Simulation summary

compound & symmetry & system & functional & remark & result & lab value \\
\hline
Sr$_{3}$SeTe$_{2}$ & No. 164 & - & r²SCAN & - & V/N 35.3 Å^3/atom & - \\
TaGeSi & No. 43 & - & PBEsol & - & ΔE$_{f}$ -0.38 eV per atom & - \\
CaMg$_{5}$Se$_{6}$ & No. 12 & - & SevenNet-l3i5+D3(BJ) (machine-learned potential) & - & ΔE$_{f}$ -1.40 eV per atom & - \\
RbMgSbI$_{6}$ & No. 149 & - & AM05 & - & calculated energy gap 2.54 eV & - \\
Al$_{2}$Ga$_{2}$PAsSb$_{2}$ & No. 38 & - & HSE06 & - & hole effective mass (harmonic mean over directions) 0.179 m_e; E$_{mix}$ (ref. Ga$_{4}$PAsSb$_{2}$ and Al$_{4}$PAsSb$_{2}$, both Amm2) 3.059 meV atom⁻¹ & - \\
RhCuTe4 & P2/m & -0.8% uniaxial strain along [100] & r²SCAN & - & V/N 25.6 Å^3/atom & - \\
BiSbTe$_{3}$ & No. 10 & 1 GPa & rVV10 & - & V/N 34.3 Å^3/atom & - \\
Ga$_{4}$AlN$_{2}$As$_{3}$ & No. 160 & (0001) biaxial strain, ε = -0.5% & PET-OMat-S (machine-learned potential) & without LO-TO splitting & highest phonon wavenumber at q = 0 (without LO–TO splitting) 660 cm⁻¹ & - \\
Y$_{2}$AgGa & No. 123 & - & MS2 & - & V/N 23.0 Å^3/atom & - \\
Pb2FeWO6 & Fm-3m & on the lattice of Ba2FeWO6 & LAK & - & calculated energy gap 0.00 eV & - \\
MgSc$_{2}$ZrO$_{6}$ & No. 146 & - & LDA & - & calculated direct gap E$_{g}$,dir 4.377 eV & - \\
ScCu$_{2}$InO$_{4}$ & No. 164 & - & r²SCAN & - & lowest q = 0 optical phonon frequency ν$_{opt}$ (minus sign if imaginary) 44.65 cm⁻¹; direction-averaged lattice contribution to the thermal conductivity at 300 K 22.05 W/(m·K) & - \\
PdNiP & No. 189 & using the PdNiAs cell parameters & r²SCAN & - & calculated energy gap 0.00 eV & - \\
TiWCu & P4/nmm & - & PBEsol & - & lowest q = 0 optical phonon frequency ν$_{opt}$ (minus sign if imaginary) 110.8 cm⁻¹; basal-plane resistivity due to electron-phonon scattering at 300 K 11.08 uOhm cm; phonon-induced electrical resistivity in the c direction at 300 K 20.44 uOhm cm; λ$_{ep}$ 0.256; conduction-electron mean free path at 300 K 9.868 nm & - \\
AgAuC$_{2}$N$_{2}$S$_{2}$ & No. 31 & - & HISS & doubtful: the cell and its end members may not have kept one structure & E$_{mix}$ (ref. AgCNS and AuCNS, both Pnnm) 8.256 meV atom⁻¹ & - \\
BaZrAs$_{2}$O$_{8}$ & No. 12 & - & r²SCAN & - & ΔE$_{f}$ -2.40 eV per atom & - \\
Ga$_{4}$NAs$_{2}$Sb & No. 121 & - & MACE-MPA-0 (machine-learned potential) & - & lowest q = 0 optical phonon frequency ν$_{opt}$ (minus sign if imaginary) 74.56 cm⁻¹ & - \\
pyrite-type SnO$_{2}$ & - & +0.75% [110]/[001] shear strain & HISS & - & calculated direct gap E$_{g}$,dir 4.215 eV; strain energy per atom 0.266 meV atom⁻¹; shear stress σ$_{s}$ 1.060 GPa & unstrained SnO2 (rutile, P42/mnm): band gap = 3.7 eV \\
CdZn$_{4}$Se$_{4}$Te & No. 44 & 2 GPa & HSE06 & - & V/N 24.5 Å^3/atom & - \\
BiSbO$_{4}$ & No. 88 & - & PBEsol & without LO-TO splitting & highest phonon wavenumber at q = 0 (without LO–TO splitting) 679 cm⁻¹ & BiSbO4 (C2/c): highest zone-centre phonon = 783 cm⁻¹ (powder, Raman) \\
Li$_{3}$Bi & No. 71 & - & PET-OMAD-S (machine-learned potential) & - & bulk modulus B 28 GPa & - \\
Hf2V3Co & R-3m & +2% uniaxial strain along [11-20] & SevenNet-0 (machine-learned potential) & - & lowest q = 0 optical phonon frequency ν$_{opt}$ (minus sign if imaginary) 47.07 cm⁻¹ & - \\
Ga2In2TeS3Se2 & P1 & - & r²SCAN & without LO-TO splitting & highest phonon wavenumber at q = 0 (without LO–TO splitting) 383 cm⁻¹ & - \\
Ba$_{2}$CuPdSn$_{6}$ & No. 38 & - & HSE06 & - & ΔE$_{f}$ -0.57 eV per atom & - \\
HgZn$_{3}$Te$_{3}$S & No. 8 & - & PBEsol & - & calculated energy gap 0.26 eV & - \\
defect stannite ZnIn2Se4 & I-42m & - & PET-MAD-S 1.6 (machine-learned potential) & - & direction-averaged lattice contribution to the thermal conductivity at 300 K 5.677 W/(m·K); κ$_{L}$ perpendicular to c at 300 K 5.561 W/(m·K); phonon thermal conductivity along the c-axis at 300 K 5.909 W/(m·K); isotopically pure lattice thermal conductivity κ$_{pure}$ at 300 K, averaged over x, y and z 5.785 W/(m·K) & - \\
Cu$_{3}$AsSe$_{4}$ & No. 215 & 0.5 GPa & r²SCAN & - & cell parameter a 5.543 Å; mass density 5.668 g cm⁻³; avg. NN distance r$_{NN}$ 2.388 Å; shortest center-to-vertex distance in the Se coordination polyhedron 2.376 Å; longest Se bond length in the first coordination shell 2.478 Å; relative volume change -0.743 % & Cu3AsSe4 (I-42m) at ambient pressure: density = 5.61 g/cm³ \\
SrMgPdGe2 & I-4m2 & - & LDA & - & electronic DOS in a window of about ±0.2 eV centered on the Fermi energy 0.345 states/eV per atom & - \\
Mg$_{2}$ScAu & No. 99 & - & r2SCAN+SOC & - & electronic DOS in a window of about ±0.2 eV centered on the Fermi energy 0.417 states/eV per atom & - \\
SnMoS$_{4}$ & No. 6 & - & HSE06+D3(BJ) & - & V/N 19.2 Å^3/atom & - \\
fluorite-type AuIn$_{2}$ & - & (110)-plane biaxial strain: +1%, cell clamped out of plane & r2SCAN-L & - & electronic DOS in a window of about ±0.2 eV centered on the Fermi energy 0.355 states/eV per atom; average Fermi velocity 11.62 10⁵ m/s; strain energy per atom -0.402 meV atom⁻¹; average in-plane stress (tensile positive) 1.096 GPa & - \\
CaIr2Ge2 & I4/mmm & - & LDA & - & lowest q = 0 optical phonon frequency ν$_{opt}$ (minus sign if imaginary) 119.3 cm⁻¹ & - \\